Simulation summary

When α-MgH2 (P42/mnm) is calculated with PBE, the calculated smallest direct gap is 4.535 eV.
We ran PBE on AuBiPdSn (P3m1, trigonal) (remark: doubtful) and found that its ⟨vF⟩ is 8.664 10⁵ m/s.
When HfZrO4 (P-4m2) (+3% biaxial strain in the (100) plane, other dimensions held) is calculated with PBEsol, the E(ε) − E(0) is 22.72 meV atom⁻¹ and the average in-plane stress (tensile positive) is 9.982 GPa.
We ran r2SCAN on Ba2CsI2P (P-6m2, hexagonal) and found that its calculated electronic band gap is 1.4 eV.
When a sheet of SnBiSbTe4 (+1.5% biaxial strain in its plane) is calculated with PBEsol, the calculated smallest direct gap is 0.835 eV.
When In2Sb2Se3Te3 (Imm2, orthorhombic) (-2% [001] uniaxial strain) is calculated with r2SCAN, the cell length a is 4.291 Å, the b is 5.996 Å, the lattice constant c is 21.99 Å, the calculated density is 6.415 g/cm³, the mean NN distance is 2.912 Å and the shortest bond length from Te to its first coordination sphere is 2.997 Å.
We ran rev-vdW-DF2 on PtSe8SnV2 (P3m1, trigonal) ((0001)-plane biaxial strain: -2%) and found that its cell length a is 3.574 Å, its lattice constant c is 23.51 Å, its calculated density is 6.688 g/cm³, its mean NN distance is 2.558 Å, its shortest bond length from Se to its first coordination sphere is 2.495 Å and its distance from Se to its farthest first-shell neighbor is 2.674 Å.
When C4HfMoTa2 (R3m, rhombohedral) (+3% [1-100] uniaxial strain) is calculated with MACE-MPA-0 (machine-learned potential), the volume per atom is 11 A^3/atom.
We ran PBE on Al8Co4NiPt2Ti (Imm2, orthorhombic) (+3% (001) biaxial strain, out-of-plane dimension fixed) and found that its mean NN distance is 2.539 Å, its shortest bond length from Ni to its first coordination sphere is 2.454 Å and its distance from Ni to its farthest first-shell neighbor is 2.874 Å.
When fluorite-type NiSi2 ((001)-plane biaxial strain: +3%) is calculated with PET-MAD-S 1.6 (machine-learned potential), the volume per atom is 13 A^3/atom. Measurements on unstrained NiSi2 (Fm-3m) find a volume of 13.17 Å³/atom (diffraction).
When BaPbRu2O6 (P4/nbm) is calculated with PBE, the volume per atom is 13 A^3/atom.
When Ag2In3 (C2/m, monoclinic) is calculated with PBEsol (remark: doubtful: the k-mesh, or the interpolation on it, may be too coarse), the electronic density of states near the Fermi level (within about 0.2 eV) is 0.359 states/eV per atom.
We ran PBEsol on tetragonal Si2W (I4/mmm, tetragonal) ((001)-plane biaxial strain: -1%) and found that its electronic density of states near the Fermi level (within about 0.2 eV) is 0.088 states/eV per atom, its E(ε) − E(0) is 4.464 meV atom⁻¹ and its average in-plane stress (tensile positive) is -5.468 GPa.
We ran PBE on KLi2NaSe2 (P4mm, tetragonal) ((001)-plane biaxial strain: -1%) (remark: doubtful) and found that its distance from Na to its farthest first-shell neighbor is 3.897 Å.
When AgIr6Ni (P-6m2, hexagonal) is calculated with LDA, the electronic density of states near the Fermi level (within about 0.2 eV) is 1.900 states/eV per atom, the spin polarization near EF is -5.00 % and the largest local spin magnetic moment μ_spin is 0.345 μ_B.
We ran r2SCAN on MgAl2As2 (R-3m) and found that its volume per atom is 21 A^3/atom.
When B4CeCo6Y (P6/mmm, hexagonal) is calculated with PBEsol, the volume per atom is 11 A^3/atom.
We ran PBE0@PBE on C2GeSi (P-6m2, hexagonal) ((0001)-plane biaxial strain: -0.75%) and found that its calculated smallest direct gap is 3.033 eV.
When MgCrAs (Pnma) is calculated with PBE, the heat of formation is -0.2 eV/atom.
We ran rev-vdW-DF2 on Ge3Se4Sn (Pm, monoclinic) (-2% [100] uniaxial strain) and found that its distance from Sn to its farthest first-shell neighbor is 2.807 Å and its strain averaged over the two transverse directions is 0.625 %.
We ran PBEsol on HfO6Pb2Ti (P4/mmm, tetragonal) (external pressure of 4 GPa) and found that its volume per atom is 13 A^3/atom.
We ran r²SCAN+rVV10 on 1T-Se2Ti and found that its electronic density of states near the Fermi level (within about 0.2 eV) is 0.202 states/eV per atom and its ⟨vF⟩ is 3.425 10⁵ m/s.
We ran PBEsol on cubic O3SrV (ISPIN = 1) and found that its cell length a is 3.812 Å, its calculated density is 5.593 g/cm³ and its mean NN distance is 2.064 Å. Experimentally, O3SrV (Pm-3m) has a = 3.841 Å (diffraction).
We ran WC on an atomically thin sheet of HgPbSe2 (isotropic in-plane strain of +0.75%) (remark: doubtful: the gap is so narrow that the bands may be inverted) and found that its average electron effective mass is 0.04 m₀.